{"compound": "LiBiO3 (lithium bismuthate)", "space_group": "R3c, #161", "method": "MACE-MPA-0 (machine-learned potential)", "remark": "without LO-TO splitting", "ω_max(Γ) [cm-1]": 617}
{"compound": "ordered Hf0.5Zr0.5N", "space_group": "P-6m2, #187", "system": "+2.4% uniaxial deformation along [0001]", "method": "PET-MAD-S 1.6 (machine-learned potential)", "remark": "without LO-TO splitting", "ω_max(Γ) [cm-1]": 614}
{"compound": "Ti9Nb", "space_group": "P-6m2, #187", "method": "PET-MAD-S 1.6 (machine-learned potential)", "remark": "without LO-TO splitting", "ω_max(Γ) [cm-1]": 222}
{"compound": "TiSi (titanium monosilicide)", "space_group": "Cmmm, #65", "system": "+1% uniaxial deformation along [100]", "method": "GGA-PBE", "remark": "without LO-TO splitting", "ω_max(Γ) [cm-1]": 350}
{"compound": "SrPbHf2O6", "space_group": "P4/mmm", "method": "SevenNet-l3i5 (machine-learned potential)", "remark": "without LO-TO splitting", "ω_max(Γ) [cm-1]": 734}
{"compound": "RuCoCdAl", "space_group": "P4mm", "method": "MACE-MPA-0 (machine-learned potential)", "remark": "without LO-TO splitting", "ω_max(Γ) [cm-1]": 246}
{"compound": "ordered Sn0.5Si0.5O2", "space_group": "Cmmm, #65", "method": "SevenNet-l3i5 (machine-learned potential)", "remark": "without LO-TO splitting", "ω_max(Γ) [cm-1]": 800}
{"compound": "willemite-II silicon nitride", "measured": "Si3N4 (P63/m): highest zone-centre phonon 1047 cm⁻¹ (Raman)", "method": "LDA", "remark": "without LO-TO splitting", "ω_max(Γ) [cm-1]": 933}